Calculated properties

compound	symmetry	case	measured	method	remark	bulk modulus [GPa]
manganese gold silicide (Mn$_2$Au$_5$Si)	No. 55	-	-	PET-OMat-S (machine-learned potential)	-	111
barium zirconium nitride (Ba$_2$Zr$_2$N$_5$)	No. 123	-	-	r²SCAN	-	110
TaPdNi$_2$ intermetallic	No. 123	-	-	PET-OMat-S (machine-learned potential)	-	199
Fe$_2$AuCo$_2$NiGa$_2$	No. 115	-	-	r²SCAN	doubtful: it relaxed to a cell whose proportions differ from the given one's by over 8%	158
La2Zn5In3	P-4m2	-	-	PBEsol	-	71
hafnium iron nickel silicide (HfFeNiSi$_2$)	No. 66	-	-	SevenNet-l3i5 (machine-learned potential)	-	192
manganese cobalt germanide (MnCo$_4$Ge$_6$)	No. 121	-	-	PBEsol	-	149
Sr$_4$Ag$_3$Ga intermetallic	No. 25	constrained to the Sr$_4$Zn$_3$Ga lattice	-	r²SCAN	-	33
Pt5Cu	P4/mmm	-	-	r²SCAN	-	252
nickel gallium phosphide (Ni$_5$GaP)	No. 123	constrained to the Pd$_5$GaP lattice	-	r²SCAN	-	34
CaMg2Pt	Cmcm	-	-	SevenNet-l3i5 (machine-learned potential)	-	44
PtAu$_{15}$ intermetallic	No. 187	-	-	EAM (force field)	-	166
CsScMgF6	P312	-	-	SevenNet-0 (machine-learned potential)	-	28
lead(II) telluride	No. 194	starting model isostructural with NiAs	PbTe (rock salt, Fm-3m): bulk modulus = 45.6 GPa (0 K, ultrasonic wave velocity in single crystal)	r²SCAN	-	41
zirconium silicide (ZrSi$_3$)	No. 221	-	-	r²SCAN	-	116
SrTaBr7	P21/m	-	-	PET-MAD-S 1.6 (machine-learned potential)	-	6